YGe2TaO6 [Fm-3m, No. 225]; PBEsol; average volume per atom: 14.0 Å³/atom
Sn2CuAu [P-3m1, No. 164], -2.4% axial strain in the [0001] direction; PET-OMAD-S (machine-learned potential); wavenumber of the lowest-lying optical phonon at the Brillouin zone centre (negative if imaginary): 76.69 cm^-1
Ru3SiGe4 [P3m1], -2.25% biaxial strain in the (0001) plane; r²SCAN; density of states N(E) averaged over approximately E_F ± 0.2 eV: 0.686 states/eV per atom; E_strained − E_unstrained: 9.384 meV/atom; mean in-plane normal stress in the tension-positive convention: -3.552 GPa
AuAg2Mg [Fm-3m, No. 225]; PET-OMAD-S (machine-learned potential) (remark: without LO-TO splitting); ω_max(Γ): 223 cm^-1
ordered Ge0.75Si0.25 [P3m1, No. 156], -1.2% equibiaxial strain in (0001); PBEsol; lattice strain Δd/d_0 of the (0001) planes: 0.428 %
Co2Y [Fd-3m, No. 227], at the lattice parameters of ZrCo2; PBEsol (remark: doubtful); magnetic moment per atom: 0.00 μB per atom [measured: unstrained Co2Y (amorphous): saturation moment per atom 1.07 μB (per Co atom, extrapolated to 0 K)]
hcp Ni [P63/mmc, No. 194]; r²SCAN (remark: doubtful); magnetic moment per atom: 0.75 μB per atom [measured: Ni (fcc, Fm-3m): saturation moment per atom 0.606 μB (0 K)]
Ti2WHfO8 [Imm2, No. 44], -0.8% axial strain in the [010] direction; r²SCAN; lattice parameter a: 6.585 Å; unit cell dimension b: 6.623 Å; cell length c: 6.147 Å; volumetric mass density: 7.261 g/cm³; average nearest-neighbor distance ⟨d_NN⟩: 1.977 Å; shortest bond length from Ti to its first coordination sphere: 1.967 Å
BiLiGe2O6 [P4/mmm, No. 123], under 9 GPa; PBE; wavenumber of the lowest-lying optical phonon at the Brillouin zone centre (negative if imaginary): -222.7 cm^-1
HfSnSiO6 [P2, No. 3], +3% axial strain along [010] at fixed cross-section; PBEsol (remark: doubtful); directional harmonic mean hole mass ⟨1/m_h*⟩⁻¹: 3.175 m0
VFeBa2O6 [P4/mmm, No. 123]; CHGNet 0.3.0 (machine-learned potential); bulk modulus B_0: 128 GPa
ordered In0.5Ga0.5Se, two-dimensional structure; PW91; IP: 5.93 eV
cobalt blue (Al2CoO4), +1.2% equibiaxial strain in (001); PBEsol; magnetic moment per atom: 0.00 μB per atom
AlB3N4 [Pmm2, No. 25], under 8 GPa; GFN1-xTB (tight binding); average electron effective mass: 0.92 m0
ordered Sn0.75Si0.25O2 [R-3, No. 148], +0.5% equibiaxial strain in (0001); PBEsol; lattice strain Δd/d_0 of the (0001) planes: -0.259 %
ordered Ga0.5Al0.5Sb [Cm, No. 8], [100], [010] shear strain component = +2.25%; RPBE; directional harmonic mean hole mass ⟨1/m_h*⟩⁻¹: 0.088 m0
delafossite CoPdO2; PBEsol; lattice parameter a: 2.813 Å; cell length c: 17.63 Å; volumetric mass density: 8.134 g/cm³; average nearest-neighbor distance ⟨d_NN⟩: 1.909 Å; shortest bond length from O to its first coordination sphere: 1.885 Å; longest center-to-vertex distance in the O coordination polyhedron: 1.983 Å [measured: a = 2.83, c = 17.73 Å (3R delafossite, 300 K)]
delafossite AgScO2; PBE; directional harmonic mean hole mass ⟨1/m_h*⟩⁻¹: 0.740 m0
Cd2MgO3 [P3m1, No. 156], under 16 GPa; HSE06@PBE; calculated energy band gap: 1.54 eV
Pt2ZnCaF12 [P-1, No. 2]; PET-MAD-S 1.6 (machine-learned potential); wavenumber of the lowest-lying optical phonon at the Brillouin zone centre (negative if imaginary): 74.40 cm^-1
ordered PdSn0.5Ge0.5 [Pmn21, No. 31], -3% axial strain along [100] at fixed cross-section; rVV10; density of states N(E) averaged over approximately E_F ± 0.2 eV: 0.270 states/eV per atom; E_strained − E_unstrained: 6.546 meV/atom; applied uniaxial stress (σ > 0 for tension): -3.637 GPa
Hf6C5 [C2/m, No. 12]; LDA; average nearest-neighbor distance at the 5-coordinate Hf site: 2.275 Å
wurtzite GaN, +1% (0001) biaxial strain, out-of-plane dimension fixed; GW (G0W0@PBE); calculated min. direct gap: 2.943 eV [measured: unstrained GaN (wurtzite, P63mc): band gap 3.4 eV (optical)]
AlFe [Pm-3m, No. 221], +1.2% equibiaxial strain in (001); LDA; average volume per atom: 11.2 Å³/atom [measured: unstrained AlFe (Pm-3m): volume 12.32 Å³/atom (diffraction)]
PtZrS2Se2 [P2/m, No. 10]; PBE+D3(BJ); directional harmonic mean hole mass ⟨1/m_h*⟩⁻¹: 0.467 m0
ZnCd2S2Se [P3m1, No. 156], +3.6% axial strain in the [11-20] direction; PBE; wavenumber of the lowest-lying optical phonon at the Brillouin zone centre (negative if imaginary): 37.67 cm^-1
TiSnSe4 [P2/m], at 4 GPa; LDA; density of states N(E) averaged over approximately E_F ± 0.2 eV: 0.295 states/eV per atom
NbVSiN [R3m, No. 160], under 4.5 GPa; r²SCAN; density of states N(E) averaged over approximately E_F ± 0.2 eV: 0.906 states/eV per atom; mean magnitude of the group velocity on the Fermi surface: 3.051 10⁵ m/s
Ge2PbC3 [P3m1, No. 156]; r²SCAN+rVV10; calculated energy band gap: 0.00 eV
Rb2AgYCl6 [Fm-3m], on the lattice of Rb2AgSbCl6; PBE0@PBE; calculated energy band gap: 6.03 eV
SnCd2Br6, two-dimensional structure; LDA+U; E_vac − E_CBM: 4.24 eV
Cr3Ge [Pm-3m, No. 221], -0.75% equibiaxial strain in (111); MACE-MPA-0 (machine-learned potential); E_strained − E_unstrained: 1.308 meV/atom; mean in-plane normal stress in the tension-positive convention: -2.307 GPa